DFT results

Crystal	Space group	Case	Method	Volume [Å³ per atom]	experimental value
rock-salt RbCl	Fm-3m	-	DFT-PBE	37.6	volume = 35.63 Å³/atom (diffraction)
LaYSc₂O₆	P3m1, trigonal	-	SevenNet-l3i5 (machine-learned potential)	13.4	-
HfZrS4	P2/m	-	PET-MAD-S 1.6+D3(BJ) (machine-learned potential)	22.5	-
low quartz (SiO₂)	-	+0.75% equibiaxial strain in (112̄0)	PET-MAD-S 1.6 (machine-learned potential)	12.8	unstrained SiO2 (P3221): volume = 12.55 Å³/atom (diffraction)
Cd5Hg3Te8	Pm	Pm order with 50% unlike pairs	PET-OMat-S (machine-learned potential)	36.6	-
Sc₂In₂Al₃N₇	R3m, rhombohedral	-2% equibiaxial strain in (0001)	CHGNet 0.3.0 (machine-learned potential)	10.4	-
RuCuAl₂	Cmme, orthorhombic	ε_[100] = -2.4%, uniaxial	DFT-PBEsol	13.0	-
Mg2CdHg3O6	R3	-	CHGNet 0.3.0 (machine-learned potential)	16.0	-
TaSi₃C₂Ge₂	Pm, monoclinic	ε_[100] = -0.8%, uniaxial	DFT-PBE	14.6	-
LiFeF₃	P2₁3, cubic	-	revPBE	11.9	-
Mg₃ZnO₄	P4/mmm, tetragonal	-	revPBE+D3(BJ)	9.5	-
Sn₂GeSi	P4̄m2, tetragonal	-	LAK	29.4	-